Computed values

## KSn3Te4(110) slab [Cmmm, orthorhombic]
PBEsol results
work function: 2.96 eV

## CoB [Pnma]
BEEF-vdW results
volume: 7.8 Å³ per atom
measured: volume = 7.86 Å³/atom (diffraction)

## Y3GaC(210) slab [Pm-3m, cubic]
r2SCAN+rVV10 results
surface energy: 1.59 J/m²

## Sc5Se5S2 [C2/m, monoclinic]
r2SCAN results
bulk modulus: 80 GPa

## SmCr4Al8 [I4/mmm, tetragonal]
r2SCAN+rVV10 results
shear modulus: 87 GPa
Young's modulus: 203 GPa

## Sn3TeSe2 [P-3m1, trigonal]
rev-vdW-DF2 results
formation energy: -0.41 eV per atom

## ZnBe2Se3 [Cc, monoclinic]
r2SCAN+rVV10 results
density: 4.72 g/cm³
energy above competing phases: 12 meV/atom
cohesive energy: 3.81 eV/atom

## X2-Lu2SiO5 [C2/c], neutral O vacancy
r2SCAN results
change of the net moment by a vacancy: 0.00 μB

## SrCaGe(001) slab [Pnma, orthorhombic]
the study of adsorption in HSE06+D4 (starting from r2SCAN+rVV10's structures) results
remark: at this coverage
adsorption energy of O by HSE06+D4: -1.28 eV
adsorption energy of O less that of S by HSE06+D4: 1.273 eV

## Zr4Ga3Ge [Pmma, orthorhombic]
r2SCAN results
shear modulus: 75 GPa
Young's modulus: 188 GPa

## Sc2Ge3(011) slab [Immm, orthorhombic]
r2SCAN results
adsorption energy of whole N2 in r2SCAN: -0.40 eV

## BiCu3Se4 [I-42m, tetragonal]
HSE06 results
formation energy: -0.23 eV per atom